First-principles data

Experiment gives unstrained ScNi2 (Fd-3m) a volume of 13.72 Å³/atom (diffraction). ScNi2 (Fd-3m) (+2% uniaxial strain along [001]) was studied in DFT (PBEsol), where its volume equals 13.3 Å3/atom. Ti$_2$MnIr$_2$PdAl$_2$ (P$\bar{4}$m2) (+1.6% equibiaxial strain in (001)) was studied in DFT (PBEsol) (remark: doubtful), where its E$_{strained}$ − E$_{unstrained}$ equals 4.622 meV/atom. Within HSE06+D3(BJ), C$_{12}$H$_{12}$N$_2$Te$_2$ (P$\bar{1}$) (-1.2% axial strain in the [001] direction) is found to have a calculated energy band gap of 2.15 eV. Within OFR2, Sr$_2$IrO$_4$ (I4/mmm) is found to have an electronic DOS in a window of about ±0.2 eV centered on the Fermi energy of 0.528 states/eV per atom.